Simulation summary

Within r2SCAN meta-GGA, In2B3Sb5 (R3m) is found to have an enthalpy of formation of 0.4 eV/atom.
Within r²SCAN-L, VNiGa₂ (P4/mmm) is found to have an atomic volume of 13 Å³ per atom.
Hf₃S₃Se₂Te (P3m1) was studied in HSE06 hybrid DFT, where its mean density of states in a window of roughly ±0.2 eV centred on EF equals 0.102 states/eV per atom.
Within HSE06 hybrid DFT, YAgSSe (Cmm2) is found to have a computed energy band gap of 1.9 eV.
Within HSE06+D3(BJ), Bi₃GaSe₆ (R3m) is found to have an atomic volume of 26 Å³ per atom.
TaNbPt2S6Se2 (Cm) (-4.5% biaxial strain in the (001) plane, other dimensions held) was studied in DFT-LDA, where its mean density of states in a window of roughly ±0.4 eV centred on EF equals 0.376 states/eV per atom.
Mo2Co3Ni (P-6m2) was studied in HSE06 hybrid DFT, where its mean density of states in a window of roughly ±0.2 eV centred on EF equals 0.601 states/eV per atom, its spin polarisation near the Fermi level equals -19.91 % and its largest single-site spin moment (m_max) equals 2.088 μB.
InGaAlP₃ (Cc) was studied in r2SCAN meta-GGA, where its lowest q = 0 optical phonon frequency ν_opt (minus sign if imaginary) equals 70.50 cm-1, its mean electronic dielectric constant ε∞ equals 8.733 and its zero-frequency electronic refractive index (directional average) equals 2.955.
ScNbMoGa (P4mm) (+1% (110) biaxial strain) was studied in HISS, where its atomic volume equals 18 Å³ per atom.
Within DFT-LDA, InB4N4P (R3m) is found to have a mean density of states in a window of roughly ±0.2 eV centred on EF of 0.119 states/eV per atom.
Ag₂Al₂Se₃Te (C2) (-2% (001) biaxial strain) was studied in r2SCAN meta-GGA, where its strain energy per atom equals 4.307 meV per atom and its average in-plane normal stress (+ tensile, − compressive) equals -1.327 GPa.
AgMn2InTe4 (I-42m) was studied in DFT-LDA, where its computed energy band gap equals 1.1 eV.
Within r²SCAN+D3(BJ), beta-white phosphorus is found to have a lattice parameter a of 5.481 Å, a cell length b of 10.77 Å, a lattice constant c of 10.91 Å, a ρ_calc of 1.990 g/cm3, an avg. NN distance rNN of 2.188 Å and a minimum distance from P to its nearest neighbors of 2.186 Å. Measurements on P (P-1) find a = 5.479, b = 10.786, c = 10.962 Å (on the paper's own axes) and a density of 1.88 g/cm³ (β white, low-temperature phase, actual measurement temperature unclear).
Within r2SCAN meta-GGA, Na₂SrCdCl₆ (Fm3̄m) is found to have a me* of 0.45 m_e.
InAl₂N₃ (P3m1) (+1.5% (101̄0) biaxial strain) was studied in r2SCAN meta-GGA, where its lattice constant c equals 16.17 Å, its ρ_calc equals 4.747 g/cm3, its avg. NN distance rNN equals 1.933 Å, its minimum distance from In to its nearest neighbors equals 2.088 Å, its longest In bond length in the first coordination shell equals 2.213 Å and its strain along the (101̄0) plane normal equals -1.014 %.
Within PET-OMAD-S (machine-learned potential), CdBe₂S₂Se (Imm2) (uniaxial [100] strain of -0.8%) is found to have an atomic volume of 18 Å³ per atom.